First-principles data

We ran PBEsol on Ca2CdIn [P4/mmm] and found that its K_0 is 37 GPa.
We ran PBEsol on trigonal Sc3HfSb2C2 [P3m1, #156] and found that its C33 is 204.1 GPa, its C44 is 65.56 GPa, its VRH Poisson's ratio is 0.263, its polycrystalline longitudinal elastic wave velocity v_l is 5.385 km/s, its v_t (polycrystal) is 3.056 km/s and its θ_D from elastic constants is 391.1 K.
When Hf2TaNbC4 [P2/m] is calculated with PBEsol, the E_form is -0.86 eV atom⁻¹.
When La2NiAg [P4/mmm] is calculated with r2SCAN, the average DOS within approximately ±0.2 eV of the Fermi level is 1.032 states/eV per atom, the avg. Fermi velocity v_F is 3.849 10⁵ m/s, the unscreened plasma energy averaged over polarisation directions is 4.820 eV, the intraband plasma energy for polarisation parallel to the basal plane is 4.884 eV, the Drude plasma energy ħω_p along the c axis is 4.691 eV and the orientationally averaged ρλ figure of merit is 10.06 10⁻¹⁶ Ω m².
We ran HSE06 on monoclinic Pd2InF8 [C2/m, #12] (remark: without LO-TO splitting) and found that its ω_max(Γ) is 609 cm⁻¹.
When trigonal Hg2SSe [P3m1, #156] is calculated with PET-OMat-S (machine-learned potential), the K_0 is 45 GPa.
When zinc aluminate spinel [Fd-3m, #227] (-1.5% uniaxial strain along [110]) is calculated with WC, the V/N is 9.5 Å3/atom. Experimentally, unstrained ZnAl2O4 (Fd-3m) has a volume of 9.44 Å³/atom (diffraction).
We ran rVV10 on monoclinic C2HgN2S2 [C2/m, #12] (at 0.5 GPa) (remark: without LO-TO splitting) and found that its ω_max(Γ) is 2063 cm⁻¹. In the lab, C2HgN2S2 (C2/m) at ambient pressure shows a highest zone-centre phonon of 2112 cm⁻¹ (Raman spectroscopy).
When Ba2NiAgAs2 [P-6m2] is calculated with r2SCAN (remark: doubtful: two programs disagree under PBEsol), the c-axis resistivity scaling figure of merit (ρ_0λ) is 6550 10⁻¹⁶ Ω m².
When NaO3 [Imm2] is calculated with r2SCAN, the lowest Γ-point phonon frequency excluding acoustic modes (imaginary reported as negative) is 174.3 cm⁻¹.
We ran PBEsol on face-centered cubic vanadium and found that its average DOS within approximately ±0.2 eV of the Fermi level is 1.699 states/eV per atom, its avg. Fermi velocity v_F is 3.512 10⁵ m/s and its E − E_bcc is 262.4 meV per atom.
We ran LDA (VWN) on cubic KBaHgAs [F-43m, #216] and found that its electron band mass is 0.18 m₀.
We ran HISS on orthorhombic HfWGa [Imma, #74] and found that its average DOS within approximately ±0.2 eV of the Fermi level is 0.528 states/eV per atom.
We ran MS-B86bl on TiNiCuAl [F-43m] and found that its V/N is 13.0 Å3/atom.
We ran PBEsol on CuPS3 [P42/mnm] (at 2 GPa) and found that its V/N is 19.1 Å3/atom.
When monoclinic SrGeNb2O8 [C2/m, #12] (-3% biaxial strain in the (001) plane) is calculated with r2SCAN, the theoretical lowest direct band-gap energy E_dir is 4.566 eV.
We ran PBEsol on triclinic CsRbH2Se2 [P1, #1] and found that its ρ is 3.439 g cm⁻³, its mean nearest-neighbor separation is 2.053 angstrom, its mean bond length at the Cs site for 10-fold coordination is 3.502 angstrom and its mean bond length at the Rb site for 10-fold coordination is 3.517 angstrom.
When orthorhombic CsLiAg2Br4 [I222, #23] is calculated with r2SCAN, the E_form is -1.25 eV atom⁻¹.
When tetragonal Fe2MnCo5Al4 [I4/mmm, #139] is calculated with BLYP, the magnetization M is 0.97 μ_B/atom.
We ran LDA on cubic VRu2Zn [Fm-3m, #225] (at 10 GPa) (remark: without LO-TO splitting) and found that its ω_max(Γ) is 259 cm⁻¹.
We ran PBEsol on Hf3PbO8 [Immm] (-2% biaxial strain in the (001) plane) (remark: without LO-TO splitting) and found that its ω_max(Γ) is 798 cm⁻¹.
When cubic strontium chloride (-4.5% biaxial strain in the (001) plane, other dimensions held) is calculated with GW (G0W0 from PBE), the theoretical energy gap is 7.72 eV. When unstrained SrCl2 (Fm-3m) is measured, the band gap is 7.5 eV.
We ran r2SCAN on rhombohedral BiAlO3 [R-3, #148] and found that its ρ is 6.363 g cm⁻³, its mean nearest-neighbor separation is 1.933 angstrom, its a is 4.981 angstrom, its lattice parameter c is 20.70 angstrom and its mean bond length between the Bi site and its 6 nearest neighbours is 2.700 angstrom. As measured, BiAlO3 (perovskite, R3c) has a density of 8.201 g/cm³ (from unit-cell volume).
When tetragonal ScInAl2N4 [P-4m2, #115] (-2.4% biaxial strain in the (100) plane) is calculated with PBEsol, the lowest Γ-point phonon frequency excluding acoustic modes (imaginary reported as negative) is 111.5 cm⁻¹, the average lattice thermal conductivity at 300 K is 58.62 W/(m K), the phonon thermal conductivity κ_ph in the plane normal to c at 300 K is 76.69 W/(m K), the lattice contribution to the c-axis thermal conductivity at 300 K is 22.47 W/(m K) and the orientation-averaged phonon thermal conductivity at 300 K for isotopically pure material is 58.83 W/(m K).
When tetragonal Sr4ZnO5 [I4/mmm, #139] is calculated with PBEsol, the K_0 is 91 GPa.
When orthorhombic LuAlTa2O8 [Imm2, #44] is calculated with PBEsol, the lowest Γ-point phonon frequency excluding acoustic modes (imaginary reported as negative) is 53.08 cm⁻¹, the one-third of the trace of the high-frequency dielectric tensor is 4.939, the average lattice thermal conductivity at 300 K is 4.663 W/(m K), the orientation-averaged phonon thermal conductivity at 300 K for isotopically pure material is 4.663 W/(m K) and the long-wavelength refractive index n_∞ averaged over polarisation directions is 2.222.
When AgCu2PS4 [Pmn21] (+2.4% uniaxial strain along [010], other dimensions held) is calculated with HSE06, the theoretical lowest direct band-gap energy E_dir is 2.491 eV.
We ran SOGGA on AlB2-type hafnium diboride [P6/mmm, #191] (+2% uniaxial strain along [1-100], other dimensions held) (remark: without LO-TO splitting) and found that its ω_max(Γ) is 822 cm⁻¹.
We ran HSE06 on orthorhombic Y2Ir2In [Immm, #71] (-1.5% biaxial strain in the (100) plane) and found that its average DOS within approximately ±0.2 eV of the Fermi level is 0.460 states/eV per atom, its strain energy is 5.173 meV per atom and its mean in-plane normal stress in the tension-positive convention is -2.701 GPa.
We ran LDA on AgLaF4 [P4/mmm] and found that its electron band mass is 0.53 m₀.
When cubic MgPd2Zn [Fm-3m, #225] is calculated with PET-OMAD-S (machine-learned potential), the V/N is 14.5 Å3/atom.
We ran mBEEF on Y2VAsO8 [I-4m2] and found that its E_form is -3.02 eV atom⁻¹.